Formula  Symmetry  lab value  Method  Result
As1 Cd1 Ga1 S1  R3m  -  Boltzmann equation in r2SCAN  ratio of coherence conductivity κc to total lattice thermal conductivity κL at 300 K (BTE with the r2SCAN functional) 0.45 %; ratio of maximum to minimum directional lattice thermal conductivity at 300 K from the Boltzmann transport equation with the r2SCAN functional 1.21; lattice thermal conductivity along the least conductive direction at 300 K (BTE, r2SCAN) 12.13 W/(m·K); mean fractional phonon linewidth at T = 300 K from r²SCAN Boltzmann transport calculations 0.93 %; lattice thermal conductivity (κxx + κyy + κzz)/3 at 300 K in r2SCAN 13.8 W/(m·K)
CdMnAl4Se8  P-4  -  Boltzmann equation in r2SCAN+rVV10  ratio of coherence conductivity κc to total lattice thermal conductivity κL at 300 K (BTE with the r2SCAN functional) 2.00 %; mean fractional phonon linewidth at T = 300 K from r²SCAN Boltzmann transport calculations 0.90 %
hafnium diselenide (HfSe2)  P-3m1  -  Boltzmann equation in r2SCAN+rVV10  ratio of coherence conductivity κc to total lattice thermal conductivity κL at 300 K (BTE with the r2SCAN functional) 0.85 %; ratio of maximum to minimum directional lattice thermal conductivity at 300 K from the Boltzmann transport equation with the r2SCAN functional 5.25; lattice thermal conductivity along the least conductive direction at 300 K (BTE, r2SCAN) 2.16 W/(m·K); mean fractional phonon linewidth at T = 300 K from r²SCAN Boltzmann transport calculations 2.76 %; r2SCAN BTE lattice thermal conductivity at 300 K, averaged over x, y and z 8.29 W/(m·K)
Ag2 Ge1 Mg1 Te4  I-42m  -  Boltzmann equation in r2SCAN  ratio of coherence conductivity κc to total lattice thermal conductivity κL at 300 K (BTE with the r2SCAN functional) 8.66 %; ratio of maximum to minimum directional lattice thermal conductivity at 300 K from the Boltzmann transport equation with the r2SCAN functional 1.41; lattice thermal conductivity along the least conductive direction at 300 K (BTE, r2SCAN) 0.88 W/(m·K); mean fractional phonon linewidth at T = 300 K from r²SCAN Boltzmann transport calculations 4.30 %; r2SCAN BTE lattice thermal conductivity at 300 K, averaged over x, y and z 1.12 W/(m·K)
Ga1 In3 O6  R-3  -  Boltzmann equation in r2SCAN  ratio of coherence conductivity κc to total lattice thermal conductivity κL at 300 K (BTE with the r2SCAN functional) 5.26 %; ratio of maximum to minimum directional lattice thermal conductivity at 300 K from the Boltzmann transport equation with the r2SCAN functional 1.19; lattice thermal conductivity along the least conductive direction at 300 K (BTE, r2SCAN) 10.47 W/(m·K); mean fractional phonon linewidth at T = 300 K from r²SCAN Boltzmann transport calculations 1.96 %; lattice thermal conductivity (κxx + κyy + κzz)/3 at 300 K in r2SCAN 11.79 W/(m·K)
zinc indium telluride (ZnIn2Te4)  I-4  thermal conductivity 2.1 W/(m K) (300 K)  Boltzmann equation in r2SCAN+rVV10  ratio of coherence conductivity κc to total lattice thermal conductivity κL at 300 K (BTE with the r2SCAN functional) 1.46 %; ratio of maximum to minimum directional lattice thermal conductivity at 300 K from the Boltzmann transport equation with the r2SCAN functional 1.07; lattice thermal conductivity along the least conductive direction at 300 K (BTE, r2SCAN) 3.38 W/(m·K); mean fractional phonon linewidth at T = 300 K from r²SCAN Boltzmann transport calculations 1.00 %; r2SCAN BTE lattice thermal conductivity at 300 K, averaged over x, y and z 3.53 W/(m·K); r²SCAN+rVV10 κl,avg at T = 300 K and grain size d = 20 nm 1.1 W/(m·K)
As3 Ge3 K1  Pnma  -  Boltzmann equation in r2SCAN  ratio of coherence conductivity κc to total lattice thermal conductivity κL at 300 K (BTE with the r2SCAN functional) 4.37 %; ratio of the largest to the smallest principal lattice thermal conductivity at 300 K calculated with r2SCAN 10.46; κ_lat along the lowest-conductivity axis (T = 300 K, r²SCAN) 0.49 W/(m·K); mean phonon Γ/ω (r2SCAN, 300 K) 1.5 %; r2SCAN BTE lattice thermal conductivity at 300 K, averaged over x, y and z 2.15 W/(m·K)
Zn2PbSiAs4  I-4  -  Boltzmann equation in r2SCAN  ratio of coherence conductivity κc to total lattice thermal conductivity κL at 300 K (BTE with the r2SCAN functional) 0.81 %; ratio of maximum to minimum directional lattice thermal conductivity at 300 K from the Boltzmann transport equation with the r2SCAN functional 1.15; lattice thermal conductivity along the least conductive direction at 300 K (BTE, r2SCAN) 8.03 W/(m·K); mean fractional phonon linewidth at T = 300 K from r²SCAN Boltzmann transport calculations 0.84 %; r2SCAN BTE lattice thermal conductivity at 300 K, averaged over x, y and z 8.86 W/(m·K)
Ag6 Mn1 Se8 Ta1  F-43m  -  Boltzmann equation in r2SCAN  ratio of coherence conductivity κc to total lattice thermal conductivity κL at 300 K (BTE with the r2SCAN functional) 10.69 %; mean phonon Γ/ω (r2SCAN, 300 K) 4.9 %
La1 O1 P1 Zn1  P4/nmm  -  Boltzmann equation in r2SCAN+rVV10  ratio of coherence conductivity κc to total lattice thermal conductivity κL at 300 K (BTE with the r2SCAN functional) 1.45 %; ratio of maximum to minimum directional lattice thermal conductivity at 300 K from the Boltzmann transport equation with the r2SCAN functional 2.54; lattice thermal conductivity along the least conductive direction at 300 K (BTE, r2SCAN) 4.33 W/(m·K); mean fractional phonon linewidth at T = 300 K from r²SCAN Boltzmann transport calculations 1.84 %; r2SCAN BTE lattice thermal conductivity at 300 K, averaged over x, y and z 8.78 W/(m·K)
CaPo  Fm-3m  -  Boltzmann equation in r2SCAN  ratio of coherence conductivity κc to total lattice thermal conductivity κL at 300 K (BTE with the r2SCAN functional) 0.65 %; ratio of maximum to minimum directional lattice thermal conductivity at 300 K from the Boltzmann transport equation with the r2SCAN functional 1.00; lattice thermal conductivity along the least conductive direction at 300 K (BTE, r2SCAN) 8.06 W/(m·K); mean fractional phonon linewidth at T = 300 K from r²SCAN Boltzmann transport calculations 2.23 %; r2SCAN BTE lattice thermal conductivity at 300 K, averaged over x, y and z 8.06 W/(m·K); isotropically averaged lattice contribution to the thermal conductivity for a crystallite size of 20 nm at 300 K (DFT, r2SCAN) 2.28 W/(m·K)
Sb1 Sr1  P-62m  -  Boltzmann equation in r2SCAN  ratio of coherence conductivity κc to total lattice thermal conductivity κL at 300 K (BTE with the r2SCAN functional) 6.63 %; mean fractional phonon linewidth at T = 300 K from r²SCAN Boltzmann transport calculations 1.52 %